Calculations on Rb2NaMoCl6 (space group Fm-3m) with HSE yield a calculated smallest direct gap of 3.65 eV, a theoretical density of 2.99 g/cm^3 and an energy relative to the most stable decomposition products of -10 meV per atom.
With r²SCAN+U, we obtain for Na₄NiSb₂O₈ (space group P2₁/c, No. 14) a calculated smallest direct gap of 2.43 eV.
As measured, LiMnVF6 (trigonal, LiMnGaF6 type, P321) has a density of 3.705 g/cm³ (X-ray density). Calculations on LiMnVF6 (space group P42nm) with HSE yield a calculated smallest direct gap of 3.69 eV, a theoretical density of 3.56 g/cm^3 and an energy relative to the most stable decomposition products of -5 meV per atom.
Calculations on Cu3NbTe3S (space group R3m) with HSE yield a calculated smallest direct gap of 2.22 eV.
With HSE, we obtain for Gd₂Zr₂O₇ (space group Fd-3m, No. 227) a calculated smallest direct gap of 4.71 eV.
In experiments on AlAs (F-43m), the smallest direct gap is 3.0 eV (approximate) and the band gap is 2.16 eV (cubic, indirect). Calculations on AlAs with HSE yield a calculated smallest direct gap of 2.93 eV and a calculated electronic band gap Eg with SOC included of 1.98 eV.
With HSE, we obtain for NaVO₂(SeO₄)·H₂O (space group P2₁/c, No. 14) a calculated smallest direct gap of 4.67 eV, a theoretical density of 2.98 g/cm^3 and an energy relative to the most stable decomposition products of 41 meV per atom.
When K2Ti4O9 (C2/m) is measured, the band gap is 3.54 eV (optical absorption edge). Calculations on K₂Ti₄O₉ (space group C2/m, No. 12) with HSE yield a calculated smallest direct gap of 4.89 eV.
Experimentally, CuIn5S8 (alloy, Fd-3m) has a smallest direct gap of 1.62 eV (300 K, photoresponse edge of a surface barrier). With HSE, we obtain for CuIn₅S₈ (space group C2, No. 5) a calculated smallest direct gap of 1.46 eV.
Calculations on ordered Cd₀.₅Zn₀.₅GeP₂ (space group I-4, No. 82) with HSE yield a calculated smallest direct gap of 1.96 eV.
With HSE, we obtain for Tm₃CrO₆ (space group R-3, No. 148) (remark: 4f levels left out) a calculated smallest direct gap of 4.89 eV.
With r²SCAN+rVV10, we obtain for CdSiAsP (space group Cc, No. 9) a calculated smallest direct gap of 1.39 eV.